We ran DFT-PBEsol on hexagonal lithium peroxide (at 3 gigapascals) and found that its V/N is 7.7 Å³/atom. In experiments on LiO (P63/mmc) at ambient pressure, the volume is 8.37 Å³/atom (diffraction).
We ran DFT-PBE on RhPt (P4/mmm) and found that its V/N is 14.9 Å³/atom.
When Hg4S3Se (P-43m) is calculated with DFT-PBE, the V/N is 27.9 Å³/atom.
When zinc-blende ZnS (-3% isotropic strain within the (001) plane) is calculated with Stillinger-Weber (force field), the V/N is 19.4 Å³/atom. Experiment gives unstrained ZnS (F-43m) a volume of 19.09 Å³/atom (diffraction).